DFT results

orthorhombic VCrO4 (space group Cmcm) by DFT-r2SCAN -> largest local magnetic moment (spin contribution) 2.850 Bohr magnetons; vs measured: ordered moment = 2.1 μB (for Cr, 4.2 K)
mercury manganese fluoride HgMnF5 (space group P2_1/c) by PBE+U -> largest local magnetic moment (spin contribution) 3.840 Bohr magnetons
potassium vanadium antimonide K7VSb4 (space group Pmn2_1) by DFT-PBE -> largest local magnetic moment (spin contribution) 0.000 Bohr magnetons
rhenium silver chloride ReAg2Cl6 (space group R-3) by HSE06@PBE (remark: not the ground state) -> largest local magnetic moment (spin contribution) 2.166 Bohr magnetons
lithium cobalt molybdenum oxide LiCoMoO4 (space group P4_122) by DFT-r2SCAN -> largest local magnetic moment (spin contribution) 2.550 Bohr magnetons
manganese hafnium silicide Mn4Hf2Si5 (space group Ibam) by DFT-PBE -> largest local magnetic moment (spin contribution) 1.870 Bohr magnetons
HFeO2 (space group P-1), external pressure of 6 GPa by LDA (VWN) -> largest local magnetic moment (spin contribution) 3.427 Bohr magnetons; vs measured: HFeO2 (Pnma) at ambient pressure: ordered moment = 3.64 μB (for Fe, 64.8 K, neutron powder diffraction)
FeAl2F9 (space group P-3m1), +2% biaxial strain in the (0001) plane by DFT-PBE -> largest local magnetic moment (spin contribution) 4.185 Bohr magnetons, mean in-plane stress σ∥ (positive = tensile) 3.076 GPa
bismuth vanadium bromide BiVBr6, 2D form, +3% uniaxial strain along the shortest lattice vector by DFT-PBEsol -> largest local magnetic moment (spin contribution) 1.871 Bohr magnetons
lead manganese iodide PbMnI4 (space group R-3m), under biaxial strain of +1% in the (0001) plane by DFT (LDA) -> largest local magnetic moment (spin contribution) 4.774 Bohr magnetons
barium lutetium nickel oxide BaLu2Ni2O7 (space group C2/m) by DFT-r2SCAN -> largest local magnetic moment (spin contribution) 1.070 Bohr magnetons
scandium manganese oxide ScMnO3 (space group R-3c) by DFT-HSE06 -> largest local magnetic moment (spin contribution) 3.519 Bohr magnetons; vs measured: ScMnO3 (hexagonal YMnO3 type, P63cm): ordered moment = 4 μB (for Mn, approximate, neutron diffraction)
CaNiC2O6 (space group R-3) by PBE+U -> largest local magnetic moment (spin contribution) 1.810 Bohr magnetons
lithium manganese bismuth oxide LiMn2BiO4 (space group P4/nmm) by DFT-r2SCAN -> largest local magnetic moment (spin contribution) 4.370 Bohr magnetons
chromium fluoride CrF3 (space group R-3c), under biaxial strain of +1.2% in the (0001) plane by DFT-PBEsol -> largest local magnetic moment (spin contribution) 2.374 Bohr magnetons, strain energy 0.523 meV per atom, mean in-plane stress σ∥ (positive = tensile) 0.636 GPa; vs measured: unstrained CrF3 (R-3c): ordered moment = 3 μB (for Cr, 4.2 K)
niobium titanium oxide NbTi3O8 (space group C2/m), under biaxial strain of +1.2% in the (001) plane by DFT-PBE -> largest local magnetic moment (spin contribution) 0.182 Bohr magnetons, strain energy 2.633 meV per atom, mean in-plane stress σ∥ (positive = tensile) 3.482 GPa
rubidium potassium vanadium oxide RbK2VO4 (space group P-1) by DFT-r2SCAN -> largest local magnetic moment (spin contribution) 0.000 Bohr magnetons
Rb3NaV2O7 (space group C2221) by PBE+U -> largest local magnetic moment (spin contribution) 0.000 Bohr magnetons
manganese copper antimonide Mn3Cu7Sb3 (space group P6_3/m) by DFT-PBE -> largest local magnetic moment (spin contribution) 3.180 Bohr magnetons
Fe3O2F4 (space group Pmn2_1) by DFT-PBE (remark: not the ground state) -> largest local magnetic moment (spin contribution) 3.993 Bohr magnetons
NiP2GeSe6 (space group C2) by DFT (LDA) -> largest local magnetic moment (spin contribution) 1.054 Bohr magnetons
rubidium nickel vanadium oxide Rb2NiV2O7 (space group P2_12_12) by DFT-r2SCAN -> largest local magnetic moment (spin contribution) 1.670 Bohr magnetons
cobalt nickel fluoride CoNiF4 (space group Cmmm) by mBJ -> largest local magnetic moment (spin contribution) 2.854 Bohr magnetons
silver chromium sulfide AgCrS2 (space group C2/m), under biaxial strain of +2.4% in the (001) plane by DFT-PBEsol -> largest local magnetic moment (spin contribution) 2.613 Bohr magnetons, strain energy 10.42 meV per atom, mean in-plane stress σ∥ (positive = tensile) 3.925 GPa; vs measured: unstrained AgCrS2 (R3m): ordered moment = 2.66 μB (for Cr, 1.5 K, neutron powder diffraction)